At the DFT-LDA level, HfO8Zr3 [Pm, no. 6] (under biaxial strain of -2.4% in the (001) plane) shows a calculated band gap Eg of 4.20 eV.
According to DFT (PBEsol), S2W [P63/mmc, no. 194] (under biaxial strain of +2% in the (0001) plane) has a calculated band gap Eg of 0.81 eV. In the lab, unstrained S2W (2H, P63/mmc) shows a band gap of 1.35 eV.
At the GW (G0W0 from PBE) level, GeO4Sn [Cmmm, no. 65] (-1.2% [010] uniaxial strain) shows a calculated band gap Eg of 2.78 eV.
At the DFT (PBE) level, LiCaAuAl [F-43m] shows a calculated band gap Eg of 0.00 eV.
At the PBE0 level, GaIn3Se2Te2 [Cm, no. 8] (-1.5% [100] uniaxial strain) (remark: doubtful: the step to a band edge, which was taken from another method's bands, may not hold here) shows a calculated band gap Eg of 1.24 eV.
According to HSE06@PBE, AsIn6P5 [Cm, no. 8] (+2% [001] uniaxial strain) has a calculated band gap Eg of 1.07 eV.
At the DFT (PBE) level, Ta3V7Si6 [P-62m] (on the lattice of Ta3V7Ge6) shows a calculated band gap Eg of 0.00 eV.
According to PBE0, S3SeTeZn5 [C222, no. 21] has a calculated band gap Eg of 3.11 eV.
According to HSE06@PBE, BaZnF4 [Cmc21] (+0.5% uniaxial strain along [100]) has a calculated band gap Eg of 7.14 eV.
According to DFT (PBE), Ga2InO6Sc [Cm, no. 8] has a calculated band gap Eg of 2.43 eV.
According to DFT (PBEsol), Pb4S2SeTe [Pmmm, no. 47] has a calculated band gap Eg of 0.00 eV.
According to DFT (r2SCAN), Co2ZrSi2 [I4/mmm] (-1.5% uniaxial strain along [001]) has a calculated band gap Eg of 0.00 eV.
At the HSE06@PBE level, AuN3Si2 [Cmc21, no. 36] (under biaxial strain of +2.4% in the (100) plane) shows a calculated band gap Eg of 2.76 eV.
According to hybrid DFT (HSE06), Tl2Ga2SeTe3 [Fmm2] (remark: doubtful: the k-points may have missed a band edge, or a crossing of bands) has a calculated band gap Eg of 0.71 eV.
According to DFT (PBE), Ca2O6SnTi [P4/mmm, no. 123] (in the Pb2TiSnO6 lattice) has a calculated band gap Eg of 1.67 eV.
At the hybrid DFT (HSE06) level, AsGa3PSb [Imm2, no. 44] shows a calculated band gap Eg of 1.26 eV.